DFT results

MACE-MPA-0 (machine-learned potential) predicts that FeAlO4 (space group P21/c) (remark: not the ground state) has a K0 of 135 GPa.
PET-OMAD-S (machine-learned potential) predicts that ZrAl2N (space group Cmmm) (on the lattice of ZrTi2N) has a K0 of 105 GPa.
MACE-MPA-0 (machine-learned potential) gives AgIn6Sb (space group P4/mmm) (remark: doubtful: it relaxed to a cell whose proportions differ from the given one's by over 8%) a K0 of 38 GPa.
GGA-PBEsol gives TaAu (space group P4/mmm) a K0 of 218 GPa.
PET-OMat-S (machine-learned potential) gives Mn2Hf2CSi2 (space group I4/mmm) a K0 of 168 GPa.
r²SCAN gives Sc4CoCu3 (space group P4/mmm) a K0 of 96 GPa.
BEEF-vdW gives GeSb4Se7 (space group P-3m1) a K0 of 18 GPa.
SevenNet-0+D3(BJ) (machine-learned potential) predicts that CdGeCl6 (space group R-3) has a K0 of 30 GPa.
HSE gives Ti5IrGa2 (space group I4/mmm) a K0 of 156 GPa.
PET-OMat-S (machine-learned potential) predicts that Mg3GeS2Se2 (space group Cmmm) has a K0 of 65 GPa.
SevenNet-l3i5 (machine-learned potential) gives Nb3Co2PdSi3 (space group P3m1) a K0 of 155 GPa.
GGA-PBEsol gives CaCuBi (space group F-43m) a K0 of 55 GPa.
MACE-MPA-0 (machine-learned potential) predicts that TiIrCoCu (space group F-43m) (on the lattice of TiIrCoAl) has a K0 of 166 GPa.
PET-OMat-S (machine-learned potential) gives Mg2RhAl3 (space group R-3m) (at 10 GPa) a K0 of 138 GPa.
r²SCAN predicts that VCrB4 (space group Pmma) has a K0 of 259 GPa.
PET-OMat-S (machine-learned potential) gives Fe3CoPdNi (space group P3m1) a K0 of 168 GPa.
optB88-vdW gives Sc2AuTl (space group P4/mmm) a K0 of 83 GPa.
MACE-MPA-0 (machine-learned potential) predicts that Ni2Si3Ge (space group Pn-3m) has a K0 of 141 GPa.
r²SCAN predicts that LaPt3Ge (space group P4mm) has a K0 of 139 GPa.
EAM (force field) predicts that TiCo4Cu (space group F-43m) has a K0 of 151 GPa.
GGA-PBEsol predicts that KYbSe2 (space group P63/mmc) has a K0 of 41 GPa.
MACE-MPA-0 (machine-learned potential) predicts that Li2ZnSnS4 (space group P-42c) has a K0 of 39 GPa.
SevenNet-l3i5 (machine-learned potential) gives Eu (space group P63/mmc) a K0 of 16 GPa. Experimentally, Eu (bcc, Im-3m) has a bulk modulus of 8.3 GPa (300 K).
CHGNet 0.3.0 (machine-learned potential) gives La2Pd2In (space group P4/mbm) a K0 of 67 GPa. Experimentally, it has a bulk modulus of 48 GPa (linear compressibilities under hydrostatic pressure).